| formula | symmetry | system | theory | remark | top zone-centre optical mode [cm^-1] | experimental value |
|---|---|---|---|---|---|---|
| InN | F4̄3m | uniaxial strain ε = -1.5% along [110] | GGA-PBEsol | without LO-TO splitting | 461 | InN (F-43m): highest zone-centre phonon = 457 cm⁻¹ (film, Raman scattering) |
| HfGeO₄ | Cmmm | - | PBE+U | without LO-TO splitting | 770 | - |
| PtTiGe | F4̄3m | same cell size and shape as HfPtGe | GGA-PBE | without LO-TO splitting | 193 | - |
| Zn2SeTe | R3m | - | LDA | without LO-TO splitting | 231 | - |
| rutile NiF2 | P42/mnm | - | CHGNet 0.3.0 (machine-learned potential) | without LO-TO splitting | 402 | - |
| NaO₃Cl | P2₁/m | - | GGA-PBEsol | without LO-TO splitting | 957 | NaO3Cl (P213): highest zone-centre phonon = 984 cm⁻¹ (Raman) |
| AgIrRu₂ | C2/m | - | SevenNet-l3i5 (machine-learned potential) | without LO-TO splitting | 201 | - |
| Ti₂Si₃C₅ | R3m | - | GGA-PBE | without LO-TO splitting | 816 | - |
| TiO2 | Fd-3m | - | GGA-PBE | without LO-TO splitting | 970 | TiO2 (rutile, P42/mnm): highest zone-centre phonon = 826 cm⁻¹ (single crystal, B2g mode) |
| cubic spinel Ge₃N₄ | - | - | GGA-PBEsol | without LO-TO splitting | 826 | highest zone-centre phonon = 854 cm⁻¹ (polycrystal, Raman) |
| trigonal Te | - | 1.5 GPa | PET-OMat-S+D3(BJ) (machine-learned potential) | without LO-TO splitting | 140 | Te (hexagonal (trigonal) tellurium, P3121) at ambient pressure: highest zone-centre phonon = 141.1 cm⁻¹ (Raman) |
| LiC | Immm | (001)-plane biaxial strain: +4.5% | SCAN | without LO-TO splitting | 1910 | unstrained LiC (Immm): highest zone-centre phonon = 1872 cm⁻¹ (powder, Raman at room temperature) |
| Ti₂ScKO₆ | P4/mmm | - | SevenNet-l3i5 (machine-learned potential) | without LO-TO splitting | 842 | - |
| TaO₂F | P4/mmm | - | PET-MAD-S 1.6 (machine-learned potential) | without LO-TO splitting | 526 | - |
| TaSi3C4 | P3m1 | - | PET-OMat-S (machine-learned potential) | without LO-TO splitting | 816 | - |
| MoTa₂C₃ | C2/m | - | PET-OMat-S (machine-learned potential) | without LO-TO splitting | 690 | - |
| ordered SnSe₀.₅Te₀.₅ | P4/mmm | - | GGA-PBEsol | without LO-TO splitting | 95 | - |
| SnK₄S₄ | P4̄3m | - | GGA-PBEsol | without LO-TO splitting | 329 | - |
| KLiNb2O6 | R3 | - | GGA-PBE | doubtful; without LO-TO splitting | 889 | - |
| SnTiSr₂O₆ | P4/mmm | - | MACE-MPA-0 (machine-learned potential) | without LO-TO splitting | 747 | - |
| WO₃ | Pm3̄m | uniaxial strain ∥ [110]: -3%, transverse dimensions constant | vdW-DF-C09 | without LO-TO splitting | 694 | - |
| MoO₂Se | P4/mmm | - | PET-OMat-S (machine-learned potential) | without LO-TO splitting | 541 | - |
| Ni₄YNaSi₂ | P6̄m2 | - | PET-OMat-S (machine-learned potential) | without LO-TO splitting | 381 | - |
| magnesite (MgCO3) | R-3c | +3.6% uniaxial strain along [11-20], other dimensions held | GGA-PBE | without LO-TO splitting | 1398 | unstrained MgCO3 (R-3c): highest zone-centre phonon = 1446 cm⁻¹ (single crystal, Raman) |
| ZrCl₄ | P2/c | uniaxial strain ε = -3% along [100] | PBE+D3(BJ) | without LO-TO splitting | 397 | - |
| ZnMgSbI | P3m1 | - | LDA | without LO-TO splitting | 316 | - |
| Fe₂WB₃ | Cmcm | - | SevenNet-l3i5 (machine-learned potential) | without LO-TO splitting | 760 | - |
| InAg₃Au | R3m | - | SevenNet-l3i5 (machine-learned potential) | without LO-TO splitting | 144 | - |
| MnLi₂N₂ | P3̄m1 | uniaxial strain ε = -0.75% along [11̄00] | GGA-PBEsol | without LO-TO splitting | 679 | - |
| W3Ta5 | Cmm2 | - | EAM (force field) | without LO-TO splitting | 207 | - |
| InScYN₃ | C2/m | - | PET-MAD-S 1.6 (machine-learned potential) | without LO-TO splitting | 624 | - |
| CaFCl | P63/mmc | +2% biaxial strain in the (11-20) plane | r²SCAN | without LO-TO splitting | 346 | - |